When CaCuP (space group P63/mmc) is calculated with r2SCAN, the mean linear thermal expansion at 300 K is 13.3 ppm/K, the mean linear thermal expansion from 300 to 1000 K is 14.1 ppm/K, the fully quasi harmonic thermal expansion at 300 K is 14.1 ppm/K, the mean Gruneisen parameter at 300 K is 1.44, the thermal pressure at 300 K is 3.0 MPa/K and the zero point swelling is 0.62 % of volume.

We ran r2SCAN+rVV10 on tetradymite-type Sb2Te2Se and found that its mean linear thermal expansion at 300 K is 15.6 ppm/K, its mean linear thermal expansion from 300 to 1000 K is 15.7 ppm/K, its fully quasi harmonic thermal expansion at 300 K is 18.1 ppm/K, its mean Gruneisen parameter at 300 K is 1.02, its thermal pressure at 300 K is 1.3 MPa/K and its zero point swelling is 0.28 % of volume.

When scandium(III) sulfide (Sc2S3) (space group #70) is calculated with r2SCAN, the mean linear thermal expansion at 300 K is 10.8 ppm/K, the mean linear thermal expansion from 300 to 1000 K is 11.6 ppm/K, the fully quasi harmonic thermal expansion at 300 K is 11.2 ppm/K, the mean Gruneisen parameter at 300 K is 1.12, the thermal pressure at 300 K is 1.9 MPa/K and the zero point swelling is 0.59 % of volume.

When yttrium carbodiimide (Y2(CN2)3) (space group #12) is calculated with r2SCAN, the mean linear thermal expansion at 300 K is 8.4 ppm/K, the mean linear thermal expansion from 300 to 1000 K is 9.3 ppm/K, the fully quasi harmonic thermal expansion at 300 K is 8.7 ppm/K, the mean Gruneisen parameter at 300 K is 1.12, the thermal pressure at 300 K is 2.4 MPa/K and the zero point swelling is 0.74 % of volume.

When CuIn2AsTe2 (space group #119) is calculated with r2SCAN+rVV10, the mean linear thermal expansion at 300 K is 7.2 ppm/K, the mean linear thermal expansion from 300 to 1000 K is 7.5 ppm/K, the fully quasi harmonic thermal expansion at 300 K is 7.5 ppm/K, the mean Gruneisen parameter at 300 K is 0.85, the thermal pressure at 300 K is 1.2 MPa/K and the zero point swelling is 0.33 % of volume.

As measured, Bi4Si3O12 (I-43d) has a linear thermal expansion coefficient of 7.07 10⁻⁶/K (single crystal, 300 to 1173 K, mean of measured expansion) and a Grüneisen parameter of 1.88 (298 K). When Bi4Si3O12 (space group I-43d) is calculated with r2SCAN, the mean linear thermal expansion at 300 K is 6.2 ppm/K, the mean linear thermal expansion from 300 to 1000 K is 7.2 ppm/K, the fully quasi harmonic thermal expansion at 300 K is 6.4 ppm/K, the mean Gruneisen parameter at 300 K is 0.57, the thermal pressure at 300 K is 1.2 MPa/K and the zero point swelling is 0.54 % of volume.

When In4As3P (space group #215) is calculated with r2SCAN+rVV10, the mean linear thermal expansion at 300 K is 4.9 ppm/K, the mean linear thermal expansion from 300 to 1000 K is 5.4 ppm/K, the fully quasi harmonic thermal expansion at 300 K is 5.1 ppm/K, the mean Gruneisen parameter at 300 K is 0.65, the thermal pressure at 300 K is 0.92 MPa/K and the zero point swelling is 0.32 % of volume.

Measurements on Li2O (Fm-3m) find a linear thermal expansion coefficient of 33.6 10⁻⁶/K (298 to 1273 K) and a volume of 8.26 Å³/atom (diffraction). When lithium oxide (Li2O) (space group #225) is calculated with r2SCAN, the mean linear thermal expansion at 300 K is 21.0 ppm/K, the fully quasi harmonic thermal expansion at 300 K is 23.0 ppm/K, the mean Gruneisen parameter at 300 K is 1.43, the thermal pressure at 300 K is 5.1 MPa/K, the zero point swelling is 2.48 % of volume and the volume at 300 K is 8.24 Å³/atom.

As measured, CdS (P63mc) has a Grüneisen parameter of 0.49 (298 K). As measured, CdS (hexagonal, P63mc) has a linear thermal expansion coefficient of 4 10⁻⁶/K (300 K). We ran r2SCAN on cubic cadmium sulfide (space group #216) and found that its mean linear thermal expansion at 300 K is 4.0 ppm/K, its mean linear thermal expansion from 300 to 1000 K is 4.7 ppm/K, its fully quasi harmonic thermal expansion at 300 K is 4.2 ppm/K, its mean Gruneisen parameter at 300 K is 0.48, its thermal pressure at 300 K is 0.72 MPa/K and its zero point swelling is 0.42 % of volume.

We ran r2SCAN+rVV10 on CdI2-type zirconium diselenide and found that its mean linear thermal expansion at 300 K is 14.1 ppm/K, its fully quasi harmonic thermal expansion at 300 K is 16.0 ppm/K, its mean Gruneisen parameter at 300 K is 0.77, its thermal pressure at 300 K is 1.2 MPa/K, its zero point swelling is 0.36 % of volume and its volume at 300 K is 25.96 Å³/atom.

When eta-MgZn2 (space group #194) is calculated with r2SCAN, the mean linear thermal expansion at 300 K is 21.0 ppm/K, the fully quasi harmonic thermal expansion at 300 K is 24.0 ppm/K, the electrons part of thermal expansion is 0.1 ppm/K, the mean Gruneisen parameter at 300 K is 1.87, the thermal pressure at 300 K is 4.6 MPa/K and the zero point swelling is 0.74 % of volume.

When Ta4N5 (space group I4/m) is calculated with r2SCAN, the mean linear thermal expansion at 300 K is 5.5 ppm/K, the mean linear thermal expansion from 300 to 1000 K is 6.6 ppm/K, the fully quasi harmonic thermal expansion at 300 K is 5.7 ppm/K, the mean Gruneisen parameter at 300 K is 1.80, the thermal pressure at 300 K is 5.0 MPa/K and the zero point swelling is 0.54 % of volume.

We ran r2SCAN on beryllium diphosphide (BeP2) (space group #15) and found that its mean linear thermal expansion at 300 K is 5.1 ppm/K, its mean linear thermal expansion from 300 to 1000 K is 7.0 ppm/K, its fully quasi harmonic thermal expansion at 300 K is 5.2 ppm/K, its mean Gruneisen parameter at 300 K is 0.74, its thermal pressure at 300 K is 1.4 MPa/K and its zero point swelling is 0.87 % of volume.

In the lab, TiO2 (Pbca) shows a linear thermal expansion coefficient of 11 10⁻⁶/K (brookite, polycrystal). In the lab, TiO2 (rutile, P42/mnm) shows a Grüneisen parameter of 1.657 (298 K, thermal, from Hill average bulk modulus, resonance). We ran r2SCAN on brookite (titanium dioxide) and found that its mean linear thermal expansion at 300 K is 6.1 ppm/K, its mean linear thermal expansion from 300 to 1000 K is 7.5 ppm/K, its fully quasi harmonic thermal expansion at 300 K is 6.3 ppm/K, its mean Gruneisen parameter at 300 K is 1.35, its thermal pressure at 300 K is 3.9 MPa/K and its zero point swelling is 0.67 % of volume.

In experiments on BP (F-43m), the linear thermal expansion coefficient is 3.6 10⁻⁶/K (300 K). When wurtzite boron phosphide is calculated with r2SCAN, the mean linear thermal expansion at 300 K is 3.1 ppm/K, the mean linear thermal expansion from 300 to 1000 K is 5.1 ppm/K, the fully quasi harmonic thermal expansion at 300 K is 3.1 ppm/K, the mean Gruneisen parameter at 300 K is 0.75, the thermal pressure at 300 K is 1.5 MPa/K and the zero point swelling is 0.86 % of volume.

We ran r2SCAN on Cu2MgGeSe4 (space group #121) and found that its mean linear thermal expansion at 300 K is 9.1 ppm/K, its mean linear thermal expansion from 300 to 1000 K is 9.8 ppm/K, its fully quasi harmonic thermal expansion at 300 K is 9.6 ppm/K, its mean Gruneisen parameter at 300 K is 0.99, its thermal pressure at 300 K is 1.7 MPa/K and its zero point swelling is 0.48 % of volume.